DFT results

compound  symmetry  system  theory  remark  result  experiment
Co2 Fe5(11-20) surface  R-3m  -  r2SCAN  -  E_surf 2.66 J/m²  -
C1 Ta3 Zn3(111) surface  Fd-3m  -  PET-MAD, on structures that it relaxed and DFT didn't  on the Zn side of (111), with the saddle 0.56 eV below the gas  H2O dissociation barrier starting from the gas-phase molecule, with energies and relaxed structures from a machine-learned interatomic potential 0.00 eV  -
Ag1 Pt8  P-31m  -  r2SCAN  -  modulus of rigidity (G) 65 GPa; Young's modulus 179 GPa  -
O9 Sr2 V3(010) surface  Cc  -  r2SCAN  -  E_surf 0.75 J/m²  -
Ga4 La1 Sr1  P6/mmm  -  r2SCAN  -  magnetic moment 0.00 Bohr magnetons per atom  -
Ba16YZr7O32  P4/mmm  -  r2SCAN  -  ρ_calc 5.95 g cm⁻³; formation energy ΔEcp relative to the most competing phases 14 meV/atom; atomisation energy per atom 6.31 eV atom⁻¹; total DOS at the Fermi energy 0.21 per eV per atom  -
Cu2 S1 Se2 Si1  Cmc21  -  r2SCAN  -  ρ_calc 4.90 g cm⁻³; formation energy ΔEcp relative to the most competing phases 32 meV/atom; atomisation energy per atom 3.81 eV atom⁻¹  -
Ag1 Bi6 S9  C2/m  -  r2SCAN+rVV10  -  magnetic moment 0.00 Bohr magnetons per atom  -
O3 Y2  R-3  -  r2SCAN  -  modulus of rigidity (G) 64 GPa; Young's modulus 168 GPa  O3 Y2 (Ia-3): Young's modulus = 176.2 GPa (polycrystal, 99.99% dense, ultrasonic pulse-echo); O3 Y2 (cubic, Ia-3): shear modulus = 66.3 GPa
Mg1 S3 Zn2(100) surface  Fdd2  -  r2SCAN  -  VBM depth below vacuum 6.44 eV  -
Ni1 Ru3  Fm-3m  -  r2SCAN  -  ρ_calc 11.33 g cm⁻³; formation energy ΔEcp relative to the most competing phases 427 meV/atom; atomisation energy per atom 5.45 eV atom⁻¹; total DOS at the Fermi energy 0.97 per eV per atom  -
LaIr2B2  Fddd  -  r2SCAN  -  cell volume per atom 15.3 Å³ per atom  -
BaAu4Bi12  Im-3  (100) surface  the study of adsorption in BEEF-vdW (on RPBE's structures)  -  standard deviation of the hydrogen adsorption energy over the BEEF-vdW ensemble 0.12 eV; BEEF-vdW ensemble standard deviation of the CO adsorption energy 0.14 eV; standard deviation of E_ads(H) − E_ads(CO) over the BEEF-vdW ensemble 0.06 eV  -
B1 Co4 Sm1  P6/mmm  -  r2SCAN  4f moments left out; the magnetic order is undecided  maximum magnetic moment on an individual atom 1.92 Bohr magnetons; μ0M 0.68 T; absolute spin polarisation at the Fermi level 29 %  saturation moment per atom = 0.527 μB
AuGeTe  P213  -  HSE06 with spin-orbit coupling  -  calculated energy gap 0.00 eV  -
Ag2 Ba2 Te3  C2/m  -  r2SCAN+rVV10  -  magnetic moment 0.00 Bohr magnetons per atom  -
Ga2 Sb1 Te3(001) surface  Immm  -  RPBE  -  E_surf 0.05 J/m²  -
Gd2 Sn1(10-10) surface  P63/mmc  -  r2SCAN  -  E_surf 1.01 J/m²  -
P2 Sr1 Zn2  P-3m1  elements: metals  r2SCAN  -  minimum swap energy ΔE_swap over pairs of unlike atoms 3.91 eV  -
spinel MnO2  -  ion: H, by: interstitial, directions: 3  a search for hops corrected in HSE06 (with a learned potential, which alone relaxed some or all structures)  -  Em (H_i, 3D, HSE06) 1.79 eV  -
Re1 Tc2 Ti3  P4/mmm  -  r2SCAN  -  heat of formation -0.50 eV atom⁻¹  -
kyanite (Al2SiO5)  -  Zn_i  r2SCAN, against HSE06's band edges  -  donor ionization energy 1.64 eV; acceptor ionisation energy (EA − EV) 6.79 eV; distance of the deepest charge transition level from the closer band edge 1.64 eV  -
TaNb6Ga  Pm-3  (211) surface  r2SCAN  -  work function 3.88 eV  -
K3 O12 Ta4  Im-3m  -  r2SCAN  -  modulus of rigidity (G) 124 GPa; Young's modulus 311 GPa  -